DFT results

Ru4Al3In9 (space group P1), -1.2% biaxial strain in the (001) plane / PBEsol (remark: without LO-TO splitting) / highest zone-center phonon frequency 372 cm⁻¹
Cd3Zn2S4Se (space group R3m) / r2SCAN (remark: without LO-TO splitting) / highest zone-center phonon frequency 333 cm⁻¹
MgCdSn2P2As2 (space group P1), -1.5% uniaxial strain along [100] / HSE06 (remark: without LO-TO splitting) / highest zone-center phonon frequency 358 cm⁻¹
Mg2Hg2S3Se (space group No. 160), -3% biaxial (11-20) strain at constant perpendicular cell length / MACE-MPA-0 (machine-learned potential) (remark: without LO-TO splitting) / highest zone-center phonon frequency 359 cm⁻¹
BeGaAlTe4 (space group No. 82), +1.6% biaxial (001) strain at constant perpendicular cell length / PET-MAD-S 1.6+D3(BJ) (machine-learned potential) (remark: without LO-TO splitting) / highest zone-center phonon frequency 432 cm⁻¹
zinc-blende BP (space group F-43m), -2.4% uniaxial strain along [001] / HSE06 (remark: without LO-TO splitting) / highest zone-center phonon frequency 855 cm⁻¹ [experimental value: unstrained BP (zinc blende, F-43m): highest zone-centre phonon = 794 cm⁻¹ (300 K, Raman scattering)]
ZnSb2 (space group No. 98) / r2SCAN (remark: without LO-TO splitting) / highest zone-center phonon frequency 176 cm⁻¹
ZnGa2ZrN4 (space group I-4) / r2SCAN (remark: without LO-TO splitting) / highest zone-center phonon frequency 702 cm⁻¹
Ti4GeC2P (space group No. 187) / PET-OMAD-S (machine-learned potential) (remark: without LO-TO splitting) / highest zone-center phonon frequency 619 cm⁻¹
Hg3SSeTe (space group No. 44) / r2SCAN (remark: without LO-TO splitting) / highest zone-center phonon frequency 216 cm⁻¹
RbAu (rubidium auride) (space group No. 225) / optPBE-vdW (remark: without LO-TO splitting) / highest zone-center phonon frequency 68 cm⁻¹
ordered Pd5Mg0.5Zn0.5 (space group No. 12) / PBEsol (remark: without LO-TO splitting) / highest zone-center phonon frequency 273 cm⁻¹